DFT results

MgTa2O6 (P4_2/mnm) by mBJ → theoretical smallest direct gap 4.135 eV [lab value: optical gap 4.28 eV (at an unstated temperature, from the absorption edge in transmission, on a single crystal)]
AgNbO3 (Fd-3m) by r2SCAN meta-GGA → theoretical smallest direct gap 1.933 eV [lab value: AgNbO3 (Pbcm): band gap 2.8 eV (polycrystal, UV-vis absorption)]
cubic SrHfO3 by DFT (PBEsol) → theoretical smallest direct gap 4.084 eV [lab value: SrHfO3 (Pnma): band gap 6.1 eV (film, spectroscopic ellipsometry)]
AlYIn2O6 (P3m1), at 9 GPa by HSE06@PBE → theoretical smallest direct gap 3.588 eV
ordered Sc0.25Al0.75N (P3m1) by HSE06 hybrid DFT → theoretical smallest direct gap 4.356 eV
3R-CuInO2, (0001) plane strained biaxially by +1.5% by r2SCAN meta-GGA → theoretical smallest direct gap 1.144 eV
ordered Sc0.5Al0.5N (P3m1) by DFT (PBE) → theoretical smallest direct gap 3.172 eV
Sr2TiZrO6 (P4/mcc) by DFT (PBE) → theoretical smallest direct gap 2.718 eV
Lu2AsPO8 (I-4m2) by PBE0@PBE → theoretical smallest direct gap 7.103 eV
AlCl3 (C2/m), -0.75% biaxial strain in the (001) plane by HSE06 hybrid DFT → theoretical smallest direct gap 6.663 eV
CdSiO3 (R-3c) by DFT (PBEsol) → theoretical smallest direct gap 2.314 eV [lab value: CdSiO3 (P21/c): band gap 5.1 eV (powder, 10 K, synchrotron UV-VUV luminescence excitation edge)]
Sn3Se2 (P2_1/m), at the lattice parameters of Sn3Te2 by DFT (PBE) (remark: doubtful: the gap is so narrow that the bands may be crossed or inverted) → theoretical smallest direct gap 0.152 eV
GaTe, 2D sheet, at the lattice parameters of GaSe by HSE06 hybrid DFT → theoretical smallest direct gap 2.939 eV
BN (P-6m2), (0001) plane strained biaxially by +2% by HSE06 hybrid DFT → theoretical smallest direct gap 5.651 eV [lab value: BN (hexagonal (layered), P63/mmc): smallest direct gap 6.42 eV (film, 300 K, photocurrent excitation spectroscopy)]
Al2InN3 (P-3m1), (0001) plane strained biaxially by +1% by HSE06@PBE → theoretical smallest direct gap 3.682 eV
Al4P3N (P-43m) by HSE06@PBE → theoretical smallest direct gap 1.431 eV
Na2TaNbO6 (P4/mmm), +2.25% shear strain between [001] and [100] by HSE06@PBE → theoretical smallest direct gap 3.879 eV
trigonal LiNbO3, under uniaxial strain of +1% in the [11-20] direction by HSE06@PBE → theoretical smallest direct gap 5.426 eV [lab value: unstrained LiNbO3 (R3c): smallest direct gap 4.0 eV (single crystal, 298 K, direct transition)]
Pb2ScTaO6 (Amm2) by DFT-LDA → theoretical smallest direct gap 2.839 eV
delafossite AgAlO2 (R-3m) by rSCAN → theoretical smallest direct gap 3.397 eV
Zn2HfSnN4 (Pc) by HSEsol → theoretical smallest direct gap 2.318 eV
theta-Al2O3, +3% [010]/[100] shear strain by DFT-LDA → theoretical smallest direct gap 5.038 eV [lab value: unstrained Al2O3 (α, R-3c): band gap 8.7 eV (single crystal)]
AgHF2 (R-3m), at p = 12 GPa by HSE06@PBE → theoretical smallest direct gap 3.734 eV
Mg2AsCl (P3m1) by GW (G0W0@LDA) → theoretical smallest direct gap 1.972 eV